First-principles data

DFT-PBEsol gives gallium substituting for silicon (site 6 of 9) in monoclinic GeSi$_{3}$ in Cm (1 in every 18 substituted) a unit cell dimension a of 20.29 angstrom, a unit cell dimension b of 3.880 angstrom, a c-axis length of 6.697 angstrom, an average bond length at the dopant site (4 nearest neighbors) of 2.396 angstrom and a volumetric strain based on volume per atom of 0.493 %. PBE+D3(BJ) predicts that AlCl3 in C2/m has a cell volume per atom of 22.1 Å3/atom. Experiment gives it a volume of 22.09 Å³/atom (diffraction). DFT-PBEsol predicts that a (010) slab of orthorhombic PdAuSn$_{8}$ in C222 (5.8 Å thick film) has a mean nearest-neighbour (NN) spacing of 2.754 angstrom, a z$_{max}$ − z$_{min}$ of the slab's atomic positions of 2.751 angstrom and a minimum interatomic distance of 2.744 angstrom. r2SCAN+rVV10 gives monoclinic HgPSe$_{3}$ in C2/c (remark: doubtful: it includes the strain energy of another functional's geometry) a heat of formation of -0.18 eV per atom. DFT-PBE predicts that the (100) surface of TiCoNiSi2 in I-4m2 (3.6 Å film) (remark: doubtful: it includes the strain energy of another functional's geometry) has a surface formation energy of 2.06 J m-2. DFT-HSE06 predicts that a (110) slab of cubic InN (8.9 Å thick film) has an electron affinity (EA) of 4.75 eV. In experiments on InN (P63mc), the electron affinity is 5.7 eV. PW91 predicts that the (0001) surface of In2S3 in R-3c (8.7 Å film) has a calculated VBM–CBM gap of 1.81 eV. When bulk In2S3 (I41/amd) is measured, the band gap is 2.1 eV. DFT-PBE gives cubic LiAgBa$_{2}$F$_{6}$ in Fm-3m a largest normal-mode wavenumber at the simulation cell's Brillouin-zone center of 451.6 cm-1. RPBE gives a 2D form of monoclinic YCI in C2/m (2-layer) a work function of 4.23 eV. DFT-PBE gives stumpflite (PtSb) a cell volume per atom of 21.4 Å3/atom. As measured, PtSb (P63/mmc) has a volume of 20.10 Å³/atom (diffraction). DFT-PBE gives triclinic ScInSiGeO$_{7}$ in P1 a ρ of 4.448 g/cc, a mean nearest-neighbour (NN) spacing of 1.770 angstrom, a unit cell dimension a of 4.873 angstrom, a unit cell dimension b of 5.510 angstrom, a c-axis length of 5.513 angstrom and an average distance from Si to its 4 nearest neighbors of 1.651 angstrom. DFT (LDA) gives monoclinic Cd$_{2}$Zn$_{8}$S$_{8}$TeSe in Pm a harmonic mean of the directional hole effective masses of 0.292 m_e.